PBE run on monoclinic copper pyroarsenate (space group C2, monoclinic), (100) biaxial strain, ε = -2% (remark: not the ground state) finished: mean density of states in a window of roughly ±0.4 eV centred on E_F = 0.157 states/eV per atom, near-E_F spin polarization = -1.97 %, largest local magnetic moment (spin contribution) = 0.591 μB, E_strain = 4.219 meV atom⁻¹, average in-plane stress (tensile positive) = -2.605 GPa
r2SCAN run on orthorhombic Re3WO12 (space group Pmm2, orthorhombic), +1.6% strain along the [100] axis, no transverse cell relaxation (remark: doubtful) finished: mean density of states in a window of roughly ±0.4 eV centred on E_F = 0.311 states/eV per atom
RPBE run on orthorhombic Ti7ZrN4 (space group Amm2, orthorhombic), uniaxial strain ε = -1% along [001] finished: mean density of states in a window of roughly ±0.4 eV centred on E_F = 0.542 states/eV per atom, E_strain = 1.302 meV atom⁻¹, uniaxial normal stress (compression negative) = -3.351 GPa
LDA (VWN) run on cubic Co2HfSc (space group Pm-3m, cubic) finished: mean density of states in a window of roughly ±0.4 eV centred on E_F = 0.839 states/eV per atom, largest local magnetic moment (spin contribution) = 0.000 μB
PBEsol run on orthorhombic MoWSi4 (space group Cmme, orthorhombic), under biaxial strain of +2% in the (010) plane, other dimensions fixed finished: mean density of states in a window of roughly ±0.4 eV centred on E_F = 0.126 states/eV per atom, E_strain = 17.14 meV atom⁻¹, average in-plane stress (tensile positive) = 9.938 GPa
SCAN run on hexagonal Laves phase Cr2Ta finished: mean density of states in a window of roughly ±0.4 eV centred on E_F = 0.888 states/eV per atom
LDA run on trigonal AlB2P3 (space group P3m1, trigonal) finished: mean density of states in a window of roughly ±0.4 eV centred on E_F = 0.177 states/eV per atom
RPBE run on rhombohedral Co8MoNb2Ta (space group R3m, rhombohedral), (0001) biaxial strain, ε = +2% finished: mean density of states in a window of roughly ±0.4 eV centred on E_F = 1.502 states/eV per atom, near-E_F spin polarization = -10.37 %, largest local magnetic moment (spin contribution) = 0.742 μB
RPBE run on monoclinic SnZnPd2La2 (space group Pc, monoclinic), (100) biaxial strain, ε = +2.4% finished: mean density of states in a window of roughly ±0.4 eV centred on E_F = 0.651 states/eV per atom
optB88-vdW run on trigonal Bi2Y2NCl (space group P3m1, trigonal) finished: mean density of states in a window of roughly ±0.4 eV centred on E_F = 0.576 states/eV per atom
PBE+D3(BJ) run on hexagonal ScB5N6 (space group P-6m2, hexagonal) finished: mean density of states in a window of roughly ±0.4 eV centred on E_F = 0.122 states/eV per atom
PBE run on IrPd2Ni5Si8 (space group Pm), +1.5% uniaxial strain along [100] finished: mean density of states in a window of roughly ±0.4 eV centred on E_F = 0.312 states/eV per atom, E_strain = 1.252 meV atom⁻¹, uniaxial normal stress (compression negative) = 1.859 GPa
LDA run on trigonal Cu2SSe (space group P3m1, trigonal), (0001) biaxial strain, ε = +1.5% finished: mean density of states in a window of roughly ±0.4 eV centred on E_F = 0.317 states/eV per atom, E_strain = 4.528 meV atom⁻¹, average in-plane stress (tensile positive) = 2.976 GPa
r2SCAN run on orthorhombic Sb2S (space group Cmce, orthorhombic), under 6 GPa pressure finished: mean density of states in a window of roughly ±0.4 eV centred on E_F = 0.433 states/eV per atom
LDA run on monoclinic Fe2Mn (space group C2/m, monoclinic), (001) biaxial strain, ε = +1.5% finished: mean density of states in a window of roughly ±0.4 eV centred on E_F = 1.349 states/eV per atom, largest local magnetic moment (spin contribution) = 1.128 μB
r2SCAN run on ZrTa5C6 (space group P-3m1), -3% biaxial strain in the (0001) plane finished: mean density of states in a window of roughly ±0.4 eV centred on E_F = 0.281 states/eV per atom, E_strain = 43.19 meV atom⁻¹, average in-plane stress (tensile positive) = -20.76 GPa
r2SCAN run on Al2NCl (space group P3m1) (remark: doubtful) finished: mean density of states in a window of roughly ±0.4 eV centred on E_F = 0.091 states/eV per atom
LAK run on hexagonal NbTaC2 (space group P-6, hexagonal), (0001) biaxial strain, ε = -1.6% finished: mean density of states in a window of roughly ±0.4 eV centred on E_F = 0.404 states/eV per atom
r2SCAN run on tetragonal Ga3Co (space group P42/mnm, tetragonal), uniaxial strain ε = -1% along [001] (remark: doubtful: the average over energy may be far from the value at the Fermi level itself, and can even change the other way) finished: mean density of states in a window of roughly ±0.4 eV centred on E_F = 0.302 states/eV per atom
PBEsol run on BaFe2OS2 (space group Pmmn) finished: mean density of states in a window of roughly ±0.4 eV centred on E_F = 0.632 states/eV per atom, largest local magnetic moment (spin contribution) = 2.985 μB [experiment: ordered moment 3.17 μB (for Fe, 1.8 K, neutron powder diffraction)]
PBE+D3(BJ) run on monoclinic Zr4S5Se3 (space group Pm, monoclinic) finished: mean density of states in a window of roughly ±0.4 eV centred on E_F = 0.220 states/eV per atom
PBE run on monoclinic TiZr2N3 (space group C2/m, monoclinic), uniaxial strain ε = -2.4% along [010] finished: mean density of states in a window of roughly ±0.4 eV centred on E_F = 0.367 states/eV per atom, E_strain = 7.690 meV atom⁻¹, uniaxial normal stress (compression negative) = -9.070 GPa
PBE run on W3MoGeSi7 (space group Amm2), -3% biaxial strain in the (010) plane finished: mean density of states in a window of roughly ±0.4 eV centred on E_F = 0.135 states/eV per atom, E_strain = 40.95 meV atom⁻¹, average in-plane stress (tensile positive) = -16.55 GPa
PBE run on SrMnCO2 (space group Pmmm), +1% uniaxial strain along [100] finished: mean density of states in a window of roughly ±0.4 eV centred on E_F = 0.323 states/eV per atom, largest local magnetic moment (spin contribution) = 1.826 μB
rev-vdW-DF2 run on alpha-pentatantalum trisilicide finished: mean density of states in a window of roughly ±0.4 eV centred on E_F = 0.374 states/eV per atom
PBEsol run on monoclinic niobium dioxide (space group C2/m, monoclinic), (100) biaxial strain, ε = +2.4% finished: mean density of states in a window of roughly ±0.4 eV centred on E_F = 0.324 states/eV per atom, E_strain = 7.818 meV atom⁻¹, average in-plane stress (tensile positive) = 3.964 GPa
PBE run on ZrTa2C3 (space group P21/m) finished: mean density of states in a window of roughly ±0.4 eV centred on E_F = 0.287 states/eV per atom
LDA run on orthorhombic Ni6Pd3PtMn2 (space group Pmm2, orthorhombic) finished: mean density of states in a window of roughly ±0.4 eV centred on E_F = 1.218 states/eV per atom, near-E_F spin polarization = -25.42 %, largest local magnetic moment (spin contribution) = 3.554 μB
rVV10 run on monoclinic Bi2Pd3Se2 (space group C2/m, monoclinic), (100) biaxial strain, ε = +2% finished: mean density of states in a window of roughly ±0.4 eV centred on E_F = 0.357 states/eV per atom
PBEsol run on rhombohedral Pb3SiS8 (space group R-3m, rhombohedral) finished: mean density of states in a window of roughly ±0.4 eV centred on E_F = 0.299 states/eV per atom
PBE run on orthorhombic PtRuIr2Si8 (space group Pmm2, orthorhombic) finished: mean density of states in a window of roughly ±0.4 eV centred on E_F = 0.381 states/eV per atom
LDA run on hexagonal NbSeTe (space group P-6m2, hexagonal), P-6m2 configuration, 35% heteroatomic pairs (remark: doubtful) finished: mean density of states in a window of roughly ±0.4 eV centred on E_F = 0.808 states/eV per atom